DFT results

crystal & symmetry & system & theory & calculated band-gap energy [eV] & measured \\
\hline
K2CaCdSb2 (potassium calcium cadmium antimonide) & P-4m2 & +1.2% uniaxial strain along [100] & DD-r2SCANH & 1.6 & - \\
Ga2CuPSe2 & I-4m2 & on the lattice of CuIn2PSe2 & optB86b-vdW & 0.0 & - \\
wurtz-kesterite copper zinc silicon sulfide & - & +1.5% biaxial strain in the (001) plane & PBEsol & 1.5 & unstrained Cu2ZnSiS4 (α, orthorhombic): band gap 3.04 eV \\
Pd-Zn compound Pd8Zn & I4/mmm & - & HSE06 & 0.0 & - \\
AlZrZnSn & Pmmm & - & BLYP & 0.0 & - \\
Zn3Ga2Se6 (zinc gallium selenide) & R3 & +2% uniaxial strain along [0001] & DD-r2SCANH & 2.6 & - \\
emplectite BiCuS2 & - & at 4.5 GPa & HISS & 1.5 & BiCuS2 (Pnma) at ambient pressure: band gap 1.65 eV (approximate value) \\
AlGa2PAs2 & I-4m2 & at 0.5 GPa & B3PW91 & 2.5 & - \\
Zr-Ti-Ag compound Zr3Ti2Ag & P4/mmm & - & HSE06 & 0.0 & - \\
Hf2CN4 & P-3m1 & - & SCAN & 2.8 & - \\
Ge4O2SBr2 & C2/m & - & HSE06 & 1.8 & - \\
wurtzite CdTe & P63mc & - & HSE06 & 1.6 & CdTe (P63mc): band gap 1.47 eV (film, UV-Vis absorption) \\
lithium orthoniobate & I4/mmm & at 3 GPa & HSE06 & 2.7 & - \\
Sc2AlN3 (scandium aluminum nitride) & Immm & +2.4% uniaxial strain along [010] & HSE06 & 1.6 & - \\
33R-silicon carbide & R3m & +1% biaxial strain in the (11-20) plane, other dimensions held & HSE06 & 2.8 & unstrained SiC (33R, R3m): band gap 3.0 eV (4.2 K) \\
strontium aluminate & C2 & - & DD-r2SCANH & 8.0 & SrAl2O4 (P21): optical gap 6.5 eV (onset of fundamental absorption in VUV spectra) \\
orthorhombic MgSiN2 & Pna21 & +2.25% biaxial strain in the (100) plane & HSE06 & 5.3 & unstrained MgSiN2 (Pna21): band gap 5.6 eV (X-ray emission and absorption) \\
Li-Ag-Al compound LiAgAl2 & P4/mmm & - & HSE06 & 0.0 & - \\
zinc-blende CdS & F-43m & - & r2SCAN0 & 3.0 & band gap 2.4 eV (sphalerite) \\
Rb6OTe2 & Fm-3m & - & HSE06 & 2.1 & - \\
rutile germanium dioxide & - & +6.75% shear strain between [001] and [110] & B3LYP & 3.6 & unstrained GeO2 (rutile, P42/mnm): band gap 4.68 eV \\
ZnMg3Ge2O8 & R-3m & - & WC & 2.2 & - \\
AlGa2BSb4 & P3m1 & - & HSE06 & 0.0 & - \\
Rb4OBrI & I4mm & on the lattice of K4OBrI & r2SCAN & 1.2 & - \\
Sc3In2GaN6 (scandium indium gallium nitride) & P3m1 & +3.38% shear strain between [1-100] and [0001] & evGW@r2SCAN & 2.3 & - \\
Zr2CoSi2 & C2/m & - & HSE06 & 0.0 & - \\
LiSc2BiO6 (lithium scandium bismuth oxide) & R3 & at 8 GPa & HSE06 & 3.9 & - \\
PbCd2Hg2Se5 (lead cadmium mercury selenide) & I-4m2 & - & HSE06 & 0.9 & - \\
SrZrN2 (strontium zirconium nitride) & R-3m & - & WC & 0.2 & - \\
ZnGa3Si4 (zinc gallium silicide) & Imm2 & - & HSE06 & 0.0 & - \\
Al6GaBN8 & F-43m & - & TASK & 4.5 & - \\
Al2InP2As & I-4m2 & -1.5% biaxial strain in the (110) plane & GW (G0W0@r2SCAN) & 2.1 & - \\